Formula & Space group & System & observed & Method & Remark & Average volume per atom [A^3/atom] \\
\hline
ordered Ba$_{0.5}$Sr$_{0.5}$WO$_4$ & I$\bar{4}$, tetragonal & - & - & LDA & - & 14.8 \\
BaZn$_2$Bi$_2$ & Fmmm, orthorhombic & - & - & MACE-MPA-0 (machine-learned potential) & - & 29.1 \\
BaIn$_2$O$_4$ & Fd$\bar{3}$m, cubic & under 1.5 GPa pressure & BaIn2O4 (P21/c) at ambient pressure: volume = 14.68 Å³/atom (diffraction) & MACE-MPA-0 (machine-learned potential) & - & 16.7 \\
cubic perovskite BaNbO$_3$ & - & under 10 GPa pressure & BaNbO3 (Pm-3m) at ambient pressure: volume = 13.18 Å³/atom (diffraction) & r²SCAN & - & 13.1 \\
WVGeSi$_3$ & Amm2, orthorhombic & - & - & PET-MAD-S 1.6 (machine-learned potential) & - & 13.4 \\
CaAgSbO$_4$ & I$\bar{4}$, tetragonal & - & - & B1WC & - & 19.3 \\
ordered ZnSe$_{0.6}$S$_{0.2}$Te$_{0.2}$ & Cm, monoclinic & - & - & Stillinger-Weber (force field) & - & 23.4 \\
Ca$_2$AgCuS$_4$ & C2/m, monoclinic & - & - & GGA-PBEsol & - & 20.3 \\
HfTi$_2$FeOs$_2$Al$_6$ & Imm2, orthorhombic & - & - & r²SCAN & - & 14.4 \\
Y$_4$ZrSc$_3$P$_4$ & C2/m, monoclinic & - & - & r²SCAN & - & 20.9 \\
Ba$_2$SrMg$_2$Sb$_4$ & C2/m, monoclinic & - & - & GGA-PBEsol & - & 32.8 \\
cubic BaZrO$_3$ & Pm$\bar{3}$m, cubic & +2% uniaxial strain parallel to [001] & unstrained BaZrO3 (Pm-3m): volume = 14.73 Å³/atom (diffraction) & PET-MAD-S 1.6+D3(BJ) (machine-learned potential) & - & 14.9 \\
WSi & P4/nmm & -1% uniaxial strain along [100] & - & r²SCAN & - & 13.9 \\
LaPtGe$_2$Si & I4mm, tetragonal & - & - & AM05 & - & 19.1 \\
ordered Ti$_{0.25}$Hf$_{0.25}$Zr$_{0.5}$ & Cmmm, orthorhombic & - & - & PET-MAD-S 1.6 (machine-learned potential) & - & 21.9 \\
WPtRh & I4mm & - & - & MACE-MPA-0 (machine-learned potential) & - & 15.4 \\
MgZrCu & P4/nmm, tetragonal & - & - & AM05 & - & 18.1 \\
ordered BeSn$_{0.5}$Ge$_{0.5}$P$_2$ & I$\bar{4}$, tetragonal & - & - & r²SCAN & - & 18.7 \\
ScRuNiGa & F$\bar{4}$3m, cubic & - & - & GAM & - & 14.6 \\
Ga2Al5As7 & R3m & - & - & GGA-PBEsol & - & 22.8 \\
Ag2ZnPbS4 & I-4 & - & - & LDA & - & 22.2 \\
CaLuRh$_2$ & P4/mmm, tetragonal & - & - & GGA-PBEsol & - & 18.6 \\
MgYAu2Cd2 & P-3m1 & +1.5% biaxial strain in the (0001) plane & - & HSE12 & - & 21.8 \\
NaVCl$_6$ & R$\bar{3}$, rhombohedral & - & - & r²SCAN & doubtful: two programs disagree under PBEsol & 26.8 \\